According to DFT-PBEsol, AlGaSc2S6 [R3] (+2% uniaxial strain along [0001], other dimensions held) has an energy relative to the unstrained structure of 2.906 meV atom⁻¹ and a σ (uniaxial, tension positive) of 2.379 GPa. At the HSE06@PBE level, an atomically thin sheet of BP (boron phosphide) shows a theoretical band-gap energy of 1.4 eV. According to DFT-PBE, CoCu [P3m1] (+0.75% biaxial strain in the (0001) plane) has an a of 2.529 Å, a lattice constant c of 12.50 Å, a density of 8.809 g cm⁻³, a ⟨d_NN⟩ of 2.493 Å, a shortest Co–X distance (X in the first shell) of 2.421 Å and a largest Co–ligand distance in the first coordination shell of 2.580 Å. At the DFT-PBEsol level, VFeLa2O6 [P4/mmm] shows a DOS within ~0.2 eV of E_F of 0.488 states/eV per atom, a DOS spin polarization near E_F of 4.49 % and a max. atomic spin moment m_s of 2.118 Bohr magnetons. According to DFT (LDA), a sheet of FeBr2 (+3% biaxial strain in its plane) has a DOS within ~0.2 eV of E_F of 1.052 states/eV per atom, a DOS spin polarization near E_F of -100 %, a max. atomic spin moment m_s of 3.501 Bohr magnetons, an energy relative to the unstrained structure of 11.77 meV atom⁻¹ and a mean in-plane 2D stress (positive = tensile) of 1.551 N/m. According to DFT-PBEsol, an atomically thin sheet of TeI (tellurium monoiodide) (+0.75% biaxial strain in its plane) has a ⟨d_NN⟩ of 2.890 Å, a vertical distance between the top and bottom atoms of 4.541 Å, a shortest I–X distance (X in the first shell) of 2.774 Å and a largest I–ligand distance in the first coordination shell of 3.583 Å. According to DFT-r2SCAN, Nb4TaC5 [R-3m] (remark: doubtful: it includes the strain energy of another functional's geometry) has a heat of formation of -0.7 eV per atom. According to SCAN, TaTiCSi [R3m] (remark: doubtful: it includes the strain energy of another functional's geometry) has a heat of formation of -0.6 eV per atom. At the WC level, NbZr2Hf4N7 [C2/m] shows a DOS within ~0.4 eV of E_F of 0.331 states/eV per atom. At the DFT-PBE level, ZnMgSiO4 [I2_12_12_1] (remark: doubtful) shows a m_h* (harmonic average over directions) of 3.284 m_0. According to DFT-PBEsol, TiSrN2 [P4/nmm] (at 15 GPa) (remark: doubtful) has an electron effective mass m* of 0.17 m_0. According to DFT-PBE, CdZn3S4 [P3m1] (-1.2% uniaxial strain along [1-100]) has an electron effective mass m* of 0.17 m_0. According to PBE+D3(BJ), HfTe2 (hafnium ditelluride) [P-3m1] (-1.2% uniaxial strain along [0001]) has an a of 3.889 Å, a lattice constant c of 6.481 Å, a density of 8.483 g cm⁻³, a ⟨d_NN⟩ of 2.868 Å, a shortest Hf–X distance (X in the first shell) of 2.868 Å and a largest Hf–ligand distance in the first coordination shell of 2.868 Å. As measured, unstrained HfTe2 (P-3m1) has a = 3.951, c = 6.658 Å. At the DFT-PBEsol level, Ag2H6SeSO10 [P1] (remark: doubtful) shows a m_h* (harmonic average over directions) of 3.794 m_0. At the DFT-PBEsol level, BaSrZr2O6 [Imm2] (at 8 GPa) (remark: doubtful) shows a m_h* (harmonic average over directions) of 9.271 m_0. According to PET-OMat-S (machine-learned potential), CdY2Se4 [Fd-3m] (at 1.5 GPa) has a cell volume per atom of 29 Å3/atom. At the LAK level, NbV2TiSe8 [Cmm2] shows a DOS within ~0.4 eV of E_F of 0.466 states/eV per atom, a DOS spin polarization near E_F of 72.34 % and a max. atomic spin moment m_s of 1.629 Bohr magnetons. According to SevenNet-l3i5+D3(BJ) (machine-learned potential), TiYLu2O6 [R32] has a softest optical mode frequency at q = 0 (negative if unstable) of -222.0 1/cm. According to DFT-r2SCAN, ZnSnPBi [I2_12_12_1] has a heat of formation of 0.0 eV per atom. At the DFT-PBEsol level, CsTlH2 [R-3m] shows a cell volume per atom of 21 Å3/atom. According to DFT (LDA), Al2Ni3Mn [P4/mmm] (-2.25% uniaxial strain along [100]) has a DOS within ~0.2 eV of E_F of 0.590 states/eV per atom, a DOS spin polarization near E_F of -20.80 % and a max. atomic spin moment m_s of 3.170 Bohr magnetons. At the DFT-PBE level, A-type praseodymium(III) oxide [P-3m1] shows a DOS within ~0.2 eV of E_F of 1.853 states/eV per atom, a DOS spin polarization near E_F of 100 % and a max. atomic spin moment m_s of 1.875 Bohr magnetons. At the rev-vdW-DF2 level, SnZnO2 [P4/nmm] shows a heat of formation of -1.3 eV per atom. At the DFT-r2SCAN level, AlFeLa2O6 [Fm-3m] shows a DOS within ~0.2 eV of E_F of 0.693 states/eV per atom, a DOS spin polarization near E_F of -35.09 % and a max. atomic spin moment m_s of 2.531 Bohr magnetons.